DFT results

With optB88-vdW, we obtain for ScTaO4 (P21/c) a calculated band gap E_g of 3.73 eV.
As measured, ZnS0.5Te0.5 (alloy) at ambient pressure has a band gap of 2.36 eV. With TASK, we obtain for ordered ZnS0.5Te0.5 (P3m1) (at 1 GPa) a calculated band gap E_g of 1.58 eV.
Calculations on ordered CsPbCl1.5I0.5Br (Pmm2) with DFT-PBEsol yield a calculated band gap E_g of 1.52 eV.
Calculations on ordered In0.25Ga0.75Te0.25Se0.75 (P3m1) with DFT (LDA) yield a calculated band gap E_g of 0.00 eV.
With hybrid DFT (HSE06), we obtain for MoS4Sn (P-6m2) a calculated band gap E_g of 0.53 eV.
With hybrid DFT (HSE06), we obtain for a nanosheet of CeTe3 (strained +2% along both in-plane axes) a calculated band gap E_g of 0.00 eV.
With DFT-PBEsol, we obtain for ordered Sc0.5In0.125Al0.25Ga0.125N (P2/m) a calculated band gap E_g of 0.80 eV.
With GW (G0W0 from PBEsol), we obtain for O2SSc2 (P6_3/mmc) a calculated band gap E_g of 3.85 eV.
With B3LYP, we obtain for AlIn2O6Sc (R3) (+2.4% equibiaxial strain in (10-10)) a calculated band gap E_g of 4.36 eV.
Calculations on γ-CuTi with vdW-DF-cx yield a calculated band gap E_g of 0.00 eV.
With HSE06@PBE, we obtain for PbZnSSe (P3m1) a calculated band gap E_g of 1.30 eV.
Calculations on ordered Ba0.5Sr0.5ZrO3 (P4/mmm) with SCAN yield a calculated band gap E_g of 3.79 eV.
Measurements on MgO3Zn2 (alloy, P63mc) find a band gap of 3.99 eV (film, optical transmission). Calculations on MgO3Zn2 (I-4m2) (-0.5% equibiaxial strain in (100)) with DFT-PBE yield a calculated band gap E_g of 1.50 eV.
With GLLB-SC, we obtain for a nanosheet of MoS2 (strained +1.2% along both in-plane axes) a calculated band gap E_g of 1.92 eV.
In experiments on unstrained LiInTe2 (tetragonal, I-42d), the band gap is 1.5 eV (direct). With B3LYP, we obtain for LiInTe2 (P3m1) (+2.25% biaxial strain in the (0001) plane) a calculated band gap E_g of 0.86 eV.
Calculations on As2GaIn6P5 (I4mm) with DFT-PBEsol yield a calculated band gap E_g of 0.00 eV.
Calculations on ScAlN2 (P3m1) (-3.6% uniaxial strain along [11-20]) with HSEsol yield a calculated band gap E_g of 4.36 eV.
Calculations on ordered Hf0.5Zr0.5O2 (Pc) (-1% equibiaxial strain in (001)) with HSE06@PBE yield a calculated band gap E_g of 6.03 eV.
With BLYP, we obtain for CuMnOS (Pm) a calculated band gap E_g of 0.00 eV.
With HSEsol, we obtain for Al3NSb2 (P3m1) a calculated band gap E_g of 0.00 eV.
With WC, we obtain for Fe4Ni (Fmmm) (+2% biaxial strain in the (001) plane, other dimensions held) a calculated band gap E_g of 0.00 eV.
With WC, we obtain for O9Pb3TiZr2 (Amm2) a calculated band gap E_g of 2.63 eV.
With DFT (r2SCAN), we obtain for In2BAl2As5 (R3m) a calculated band gap E_g of 0.00 eV.
Calculations on Ag2BiLi4Sb (P4/nmm) (+0.5% uniaxial strain parallel to [100]) with DFT-PBEsol yield a calculated band gap E_g of 0.00 eV.
Calculations on ordered SnS0.5Se0.75Te0.75 (P3m1) (at the lattice parameters of Pt4S2Se3Te3) with PBE+D3(BJ) (remark: doubtful: it relaxed to a cell whose proportions differ from the given one's by over 8%) yield a calculated band gap E_g of 0.00 eV.
With DFT-PBE, we obtain for bilayer Ruddlesden-Popper Mo2O7Sr3 (+2% equibiaxial strain in (001)) a calculated band gap E_g of 0.00 eV.
With AM05, we obtain for Li2TaNbO6 (Fm-3m) (at 2.5 GPa) a calculated band gap E_g of 1.88 eV.
With DFT (LDA), we obtain for AlGeTi3 (Pm-3m) a calculated band gap E_g of 0.00 eV.
Calculations on CaGaHSn (P3m1) with GW (G0W0 from PBE) yield a calculated band gap E_g of 0.58 eV.
With GW (G0W0 from PBEsol), we obtain for CdS3Zn2 (P3m1) (+2.4% equibiaxial strain in (0001), other strain components zero) a calculated band gap E_g of 2.07 eV.
Calculations on BeSeTeZn (P3m1) (-1.5% equibiaxial strain in (0001)) with HSE06@PBE yield a calculated band gap E_g of 1.94 eV.
In experiments on unstrained Zr3Au (Pm-3n), the band gap is 0 eV (a metal, no gap). Calculations on Zr3Au (Pm-3n) (on the lattice of Ta3Au) with DFT (r2SCAN) yield a calculated band gap E_g of 0.00 eV.